First-principles data

compound, symmetry, system, functional, remark, result, experiment
RbCuMnN₂, P4̄m2, -, SCAN, -, magnetization M 0.6 μB per atom, -
Eu₃Ga₂P₄, C2/c, -, PBE+U, -, lattice constant a 13.11 Å; b lattice parameter 10.19 Å; c-axis lattice parameter 6.637 Å; interaxial angle β in the conventional cell 90.20 °, "a = 13.024, b = 10.117, c = 6.558 Å (90 K, X-ray diffraction, on the paper's own axes)"
MoTiS4, P-4m2, -, PET-OMat-S (machine-learned potential), -, cell volume per atom 18 Å³/atom, -
lithium hydride, Fm3̄m, +2% isotropic strain within the (001) plane, PET-OMAD-S (machine-learned potential), -, cell volume per atom 8 Å³/atom, unstrained LiH (Fm-3m): volume 8.16 Å³/atom (diffraction)
NbW₂Si₆, Fmmm, uniaxial [001] strain of +2%, PBEsol, -, calculated band gap 0.0 eV, -
FeMn, P4/mmm, -, PBEsol, doubtful, N(E) within ~0.2 eV of EF 1.452 states/eV per atom; average band velocity magnitude at EF 3.259 10⁵ m/s, -
ordered CdSe₀.₇₅S₀.₂₅, P4̄3m, -, r2SCAN, -, calculated Eg^dir 1.052 eV, -
ordered RuGe₀.₇₅Si₀.₂₅, R3, +2% isotropic strain within the (112̄0) plane, PET-MAD-S 1.6 (machine-learned potential), -, cell volume per atom 14 Å³/atom, -
germanium carbide, P6₃/mmc, at p = 1.5 GPa, MACE-MPA-0+D3(BJ) (machine-learned potential), without LO-TO splitting, highest Γ-point phonon frequency 757 cm^-1, -
ordered Hf₀.₄Zr₀.₆O₂, R3̄m, -, RPBE, -, effective mass of electrons 0.89 m0, -
lithium ferrophosphate, Pnma, -, PBE, not the ground state, highest spin magnetic moment among all atomic sites 3.602 μB, "ordered moment 3.8 μB (olivine, for Fe, neutron diffraction)"
Hf₂TiO₆, P3̄m1, at the lattice parameters of Hf₂ZrO₆, GW (G0W0@PBE), -, calculated Eg^dir 3.376 eV, -